formula, space group, system, method, remark, result, observed
Mg2SnGeSe6, R3, -, hybrid DFT (HSE06), -, computed electronic band gap 0.68 eV, -
hexagonal YW2B6, "P6/mmm, No. 191", -, PBEsol+SOC, -, "near-Fermi-level density of states (DOS, window half-width ≈ 0.2 eV) 0.430 states/eV per atom", -
tetragonal TiSi3C4, "P-4m2, No. 115", -, DFT (r2SCAN), -, unit cell dimension a 3.131 Å; lattice constant c 8.992 Å; ρ_calc 3.393 g/cm3; mean nearest-neighbor separation 1.908 Å, -
BaCa2Pb3S6, C2/m, -, DFT (LDA), -, computed electronic band gap 1.49 eV, -
Cs3RbPd2Te3Se, P1, -, DFT (r2SCAN), "doubtful: the k-mesh, or the interpolation on it, may be too coarse", mean clamped-ion dielectric constant 6.353, -
hexagonal BN, -, +1% [11-20] uniaxial strain, GFN1-xTB (tight binding), -, "strain energy per atom 2.186 meV per atom; uniaxial stress (+ tensile, − compressive) 7.476 GPa", -
rhombohedral In3Ga2N4As, "R3m, No. 160", +2.25% [0001] uniaxial strain, optB88-vdW, -, "near-Fermi-level density of states (DOS, window half-width ≈ 0.2 eV) 0.040 states/eV per atom", -
rhombohedral KBrCl2, "R-3m, No. 166", +1.5% [1-100]/[0001] shear strain, DFT (r2SCAN), -, mean nearest-neighbor separation 2.599 Å; minimum first-shell distance around Cl 2.411 Å; d_max from Cl to its first coordination shell 2.411 Å, -
rhombohedral Sn6Si3Ge, "R3m, No. 160", +1% [11-20] uniaxial strain, GFN1-xTB (tight binding), -, "strain energy per atom 0.410 meV per atom; uniaxial stress (+ tensile, − compressive) 0.483 GPa", -
trigonal CaBe2As2, "P-3m1, No. 164", -, HSEsol, -, computed electronic band gap 1.24 eV, -
tetragonal Sc3Pd2Ga, "P4/mmm, No. 123", -, PET-OMat-S (machine-learned potential), -, lowest zone-centre optic mode frequency (negative when imaginary) 72.09 cm-1, -
monoclinic InVO4, "C2/m, No. 12", -, hybrid DFT (HSE06), -, computed electronic band gap 4.53 eV, -
tetragonal YCo2SiSb, "I4mm, No. 107", -, DFT (r2SCAN), -, ρ_calc 7.029 g/cm3; mean nearest-neighbor separation 2.453 Å; unit cell dimension a 4.078 Å; lattice constant c 10.13 Å; average distance from the Sb site to its 5 nearest neighbors 2.521 Å, -
NbRuRhAl, I-4m2, -, SevenNet-l3i5 (machine-learned potential), -, volume 15.1 Å^3/atom, -
monoclinic Sr2Zn2In2GaPb3, "C2, No. 5", -, DFT (r2SCAN), -, "near-Fermi-level density of states (DOS, window half-width ≈ 0.2 eV) 0.299 states/eV per atom", -
tetragonal Rb2SeBr4, "I4/mmm, No. 139", -, optB88-vdW, without LO-TO splitting, highest-frequency Γ mode without LO–TO splitting 167 cm-1, -
BaSrGa4O8, P-31m, -, r2SCAN+D3(BJ)-ATM, -, conduction-band effective mass 0.36 mₑ, -
Ta, Im-3m, -1.5% biaxial strain in the (111) plane, DFT (r2SCAN), -, volume 17.8 Å^3/atom, unstrained Ta (Im-3m): volume 18.06 Å³/atom (diffraction)
BeMgSn2Sb4, I-42m, -, DFT (r2SCAN), -, ρ_calc 5.035 g/cm3; mean nearest-neighbor separation 2.599 Å; unit cell dimension a 6.375 Å; lattice constant c 12.30 Å; d_avg (Sb site to first-shell neighbours) 2.461 Å, -
triclinic CuMn2As2O8, "P-1, No. 2", same cell size and shape as CuZn2As2O8, hybrid DFT (HSE06), -, magnetic moment 0.85 μB per atom, -
Sr4Sc4In3Ga, I4mm, -, PET-MAD-S 1.6 (machine-learned potential), -, bulk modulus K 37 GPa, -
orthorhombic B2NP, "Pmn21, No. 31", -, TASK, -, orientationally averaged effective hole mass (harmonic average) 0.311 mₑ, -
InGaB2N4, I-42m, -, hybrid DFT (HSE06), -, computed electronic band gap 3.33 eV, -
rhombohedral CdHfN2, "R-3m, No. 166", -, PET-OMat-S (machine-learned potential), -, heat of formation -0.77 eV per atom, -
monoclinic LiLa2NbO6, "P21/c, No. 14", -, DFT (r2SCAN), -, volume 12.9 Å^3/atom, -
ilmenite NiTiO3, R-3, -, DFT-PBEsol, not the ground state, lowest zone-centre optic mode frequency (negative when imaginary) 194.9 cm-1, -
A15 Mo3Sn, -, -, DFT (r2SCAN), -, heat of formation 0.05 eV per atom, -
monoclinic HfZr3O2, "C2/m, No. 12", -, SevenNet-0 (machine-learned potential), doubtful: it relaxed to a cell whose proportions differ from the given one's by over 8%, "GH 47.47 GPa; VRH Young's modulus 126.7 GPa; maximum zone-centre phonon frequency ω_max of the modelled cell 381.3 cm-1; energy of mixing ΔE_mix (reference states: Zr2O and Hf2O, both in space group Pnnm) -2.933 meV per atom; Poisson's ratio (Voigt–Reuss–Hill average) 0.334; polycrystalline longitudinal elastic wave velocity vl 4.807 km s⁻¹", -
orthorhombic Ti6C, "Cmmm, No. 65", same cell size and shape as Ti6O, DFT-PBEsol, -, computed electronic band gap 0.00 eV, -
LiSr4B3N6, Im-3m, -, DFT (LDA), -, volume 13.9 Å^3/atom, volume 14.80 Å³/atom (diffraction)
VInSbF6, P3, -, hybrid DFT (HSE06), -, computed electronic band gap 2.58 eV, -
Sn2Pb2S3Se, Pmmm, -, DFT (LDA), -, bulk modulus K 66 GPa, -